Calculated properties

Within DFT (PBEsol), a sheet of Ta3NbS8 (remark: without LO-TO splitting) is found to have a highest Γ-point phonon frequency of 390 1/cm.

As measured, unstrained AlP (phase not stated) has a band gap of 2.45 eV (approximate). Within HSE06 hybrid DFT, wurtzite AlP (P6<sub>3</sub>mc) (applied [11-20]–[0001] shear of +3.38%) is found to have a calculated E<sub>gap</sub> of 2.69 eV.

Experimentally, Au2Ca2Pb (P4/mbm) has a = 8.038, c = 3.825 Å (293 K, diffraction). Au<sub>2</sub>Ca<sub>2</sub>Pb (P4/mbm) was studied in r2SCAN meta-GGA, where its unit-cell parameter a equals 8.021 Å, its c equals 3.894 Å, its mass per unit volume equals 9.032 g/cm^3, its average nearest-neighbor distance equals 2.961 Å, its min. Au–1NN distance equals 2.802 Å and its longest Au bond length in the first coordination shell equals 3.178 Å.

Within DFT (PBEsol), GePtSiV (Pm) ((001) plane strained biaxially by -3%) is found to have a longest Pt bond length in the first coordination shell of 3.163 Å and a strain perpendicular to the (001) plane of 3.146 %.

A two-dimensional crystal of LuNbSe<sub>4</sub> (uniaxial ΔL/L<sub>0</sub> = -0.75% along the in-plane direction orthogonal to a shortest lattice vector) was studied in DFT (PBE), where its work function equals 5.67 eV.

Within DFT-LDA, NiCoB2 (Pmn21) is found to have a DOS within ~0.2 eV of E<sub>F</sub> of 0.458 states/eV per atom.

LaYO3 (P3m1) was studied in DFT-LDA, where its Voigt–Reuss–Hill shear modulus equals 44.29 GPa, its Young's modulus E in the Hill approximation equals 120.6 GPa, its second-order elastic constant C<sub>11</sub> equals 240.7 GPa, its second-order elastic constant C<sub>12</sub> equals 156.6 GPa and its second-order elastic constant C<sub>13</sub> equals 98.86 GPa.

Within DFT-LDA, ZrTiN2 (P4/mmm) (remark: doubtful: it includes the strain energy of another functional's geometry) is found to have an energy relative to the P-6m2 phase of -46.75 meV/atom.

Fe6CoPdNi2 (P4mm) was studied in DFT (PBEsol), where its E<sub>form</sub> equals 0.03 eV/atom.

PbFCl-type BaFI was studied in DFT-LDA, where its calculated direct gap E<sub>g</sub>,dir equals 3.852 eV.

Within DFT (PBEsol), ordered HfSi<sub>0.5</sub>Ge<sub>0.5</sub> (C2/m) is found to have a DOS within ~0.2 eV of E<sub>F</sub> of 0.425 states/eV per atom and a Fermi velocity averaged over the Fermi surface of 4.872 10⁵ m/s.

Within PET-OMAD-S (machine-learned potential), InN<sub>6</sub>Sc<sub>5</sub> (C2/m) is found to have a Voigt–Reuss–Hill shear modulus of 135.5 GPa, a Young's modulus E in the Hill approximation of 330.9 GPa, a Poisson's ratio (Voigt–Reuss–Hill average) of 0.221, a longitudinal acoustic velocity (polycrystalline average) of 8.568 km s⁻¹, a v<sub>t</sub> (polycrystal) of 5.128 km s⁻¹ and a θ<sub>D</sub> from elastic constants of 751.1 K.

Within PW91, Al<sub>3</sub>As<sub>2</sub>Sb (I-4m2) is found to have an E<sub>form</sub> of -0.40 eV/atom.

AlAs<sub>3</sub>Ga<sub>2</sub> (I-4m2) was studied in DFT-LDA, where its volume per atom equals 22.5 A^3/atom.

cubic spinel CdCr<sub>2</sub>O<sub>4</sub> (in the ferromagnetic phase) was studied in TASK, where its magnetic moment per atom equals 0.86 μ_B/atom.

Within r2SCAN meta-GGA, Ge<sub>2</sub>SrZn<sub>2</sub> (I4/mmm) is found to have an E<sub>form</sub> of -0.42 eV/atom.